Simulation summary

At the HSE06@PBE level, the (100) face of ordered Cs0.5Li0.5Br (P4/nmm) (d_slab = 13.1 Å) shows a computed band gap E_g of 5.3 eV. At the PW91 level, diamond cubic Si (Fd-3m) shows a computed band gap E_g of 0.8 eV. In the lab, it shows a band gap of 1.12 eV (diamond cubic, 300 K, absorptance spectroscopy with Tauc analysis). According to r2SCAN+D3(BJ), a sheet of 1T-TiSe2 (P-3m1) (3 layers) has a computed band gap E_g of 0.0 eV. Experiment gives TiSe2 (normal phase, 2 trilayers, P-3m1) a band gap of 0.05 eV (few layers, film, 2 layers, 300 K, ARPES lineshape fitting). At the DFT-PBEsol level, SrZrO3 (Imma) shows a computed band gap E_g of 3.6 eV. According to HSE06@PBE, the (001) face of pyrite-type CdS2 (d_slab = 12.6 Å) (remark: doubtful: the k-points may have missed a band edge, or a crossing of bands) has a computed band gap E_g of 2.3 eV. At the DFT-HSE06 level, a sheet of CrI3 shows a computed band gap E_g of 2.0 eV. According to DFT-PBE, a freestanding sheet of BP has a computed band gap E_g of 0.9 eV. According to PBE0@PBE, the (110) face of NaCl-type AgI (d_slab = 12.7 Å) has a computed band gap E_g of 2.6 eV. As measured, bulk AgI (wurtzite, P63mc) has a band gap of 2.8 eV (300 K).